How well do first-principles methods describe Na7Co2O6 (C2/c)?

Volume. Calculations give 15.39 Å³/atom with revPBE, 15 Å³/atom with BLYP, 14.13 Å³/atom with vdW-DF3-opt2, 13.93 Å³/atom with DFT (r2SCAN), 14.21 Å³/atom with optB88-vdW, 14.68 Å³/atom with DFT-PBE, 14.44 Å³/atom with AM05, 13.23 Å³/atom with DFT (LDA), 14.31 Å³/atom with PBE0, 14.08 Å³/atom with DFT-PBEsol, 14.33 Å³/atom with hybrid DFT (HSE06), 13.72 Å³/atom with r2SCAN+D3, 14.22 Å³/atom with optB86b-vdW and 14.02 Å³/atom with MS2. Measurements give 14.47 Å³/atom (diffraction).